DFT results

crystal  space group  system  method  remark  result  experiment
Cd  I4/mmm  (001) surface, 4.3 Å film  WC  doubtful: it includes the strain energy of another functional's geometry  E<sub>surf</sub> 0.8 J/m2  Cd (phase not stated): mean surface energy = 0.67 J/m² (573 K)
sillimanite (Al<sub>2</sub>SiO<sub>5</sub>)  Pnma  substitutional cadmium on the aluminum site (Cd<sub>Al</sub>) (4-fold site), on 1 of 8 sublattice sites  GGA-PBEsol  -  calculated largest eigenvalue gap in the neighborhood of the Fermi level 4.208 eV; calculated HOMO-LUMO gap 0.026 eV  undoped Al2SiO5 (Pnma): band gap = 9.1 eV (single crystal, XPS valence edge plus core-level electron energy loss onset)
ordered Mg<sub>0.5</sub>Zn<sub>0.5</sub>O  R3m  -  GGA-PBEsol  -  lattice parameter a 3.231 Å; unit-cell parameter c 31.52 Å; density ρ 4.254 g/cc; average nearest-neighbor distance 1.972 Å; shortest interatomic distance 1.965 Å  -
cobalt  -  (111) thin film, slab thickness of about 14 Å  PW91  -  magnetization M 1.7 μB per atom  -
silver  -  (001) facet, 8.2 Å thin film  revPBE  -  E<sub>surf</sub> 0.7 J/m2  Ag (Fm-3m): mean surface energy = 1.12 J/m² (solid at melting point)
alpha-RbAlF4  P4/mbm  (100) surface, 10.4 Å film  r²SCAN  -  E<sub>vac</sub> − E<sub>VBM</sub> 7.8 eV  -
InGaS<sub>2</sub>Te  Imm2  (010) facet, 15.0 Å thin film  r²SCAN  -  E<sub>surf</sub> 0.5 J/m2  -
Hf<sub>2</sub>ZrS<sub>4</sub>Te<sub>2</sub>  -  neutral antisite tellurium on the hafnium sublattice (Te<sub>Hf</sub>) in a sheet, supercell of 36 atoms  PBE+rVV10L  -  conduction band minimum below the vacuum level 4.9 eV  -